Computed values

crystal & symmetry & experiment & functional & computed Eg [eV] \\
\hline
HfN4Sc4 & C2/m & - & DFT-r2SCAN & 0.0 \\
AuCu4Ga3Hg8S16 & I-4 & - & DFT-HSE06 & 0.0 \\
AgInTeSe & Cc & - & DFT-HSE06 & 0.9 \\
BaGeMoO6 & Fddd & - & DFT-HSE06 & 4.2 \\
HfMo6Ta5 & Immm & - & DFT-r2SCAN & 0.0 \\
GaO3Si & I41/a & - & DFT-r2SCAN & 3.8 \\
Ag16Hg8MoSe32Sn7 & Cm & - & r2SCAN+rVV10 & 0.0 \\
ordered Sb2Te2.5S0.5 & Cm & - & r2SCAN+rVV10 & 0.2 \\
Cl8MgTl6 & Fm-3m & - & HSEsol & 3.2 \\
N3TaZn2 & Cmc21 & N3TaZn2 (alloy, P63mc): band gap 2.4 eV (film, UV-Vis absorption) & an optimally tuned hybrid with spin-orbit coupling & 3.6 \\
Ba3Al3N5 & P-1 & - & DFT-HSE06 & 2.8 \\
Mg2P2Zn & P3m1 & - & r2SCAN+rVV10 & 1.4 \\
Be2HgSe3 & Fdd2 & - & r2SCAN+rVV10 & 2.0 \\
CuCdF4 & I4/mcm & - & DFT-HSE06 & 5.5 \\
GeO48Sn8Ti15 & C2 & - & r2SCANh & 3.3 \\
HfOZr & P-31m & - & DFT-r2SCAN & 0.0 \\